Simulation summary

Fe2Co [P-3m1, #164], biaxially strained by -3% in the (0001) plane | DFT (r2SCAN) | volume per atom: 11.0 Å^3/atom
MgHgTe2 [I-42d, #122], at p = 2 GPa | DFT (PBEsol) | volume per atom: 32.4 Å^3/atom
HfMoTiN3 [P-3m1, #164] | hybrid DFT (HSE06) | volume per atom: 10.3 Å^3/atom
CsRbV2P4 [F-43m, #216] | DFT (PBEsol) | volume per atom: 31.8 Å^3/atom
Sr2SeBr2 [C2/m] | PET-MAD-S 1.6+D3(BJ) (machine-learned potential) | volume per atom: 33.9 Å^3/atom
Y4Au3Li [P4/mmm, #123] | DFT (PBEsol) | volume per atom: 22.9 Å^3/atom
Sc4In3N7 [R3m, #160] | hybrid DFT (HSE06) | volume per atom: 11.8 Å^3/atom
Cu3Rh4Ge2 [P-3m1] | r2SCAN+rVV10 | volume per atom: 12.9 Å^3/atom
NiCuAl2 [P-6m2] | DFT (PBEsol) | volume per atom: 12.7 Å^3/atom
MoAs [P-6m2, #187] | SCAN+rVV10 | volume per atom: 15.8 Å^3/atom
SrZn2Si2N [Fmmm, #69] | PET-OMat-S (machine-learned potential) | volume per atom: 17.7 Å^3/atom
hexagonal WSi2 | DFT (r2SCAN) | volume per atom: 13.3 Å^3/atom [lab value: WSi2 (I4/mmm): volume 13.48 Å³/atom (diffraction)]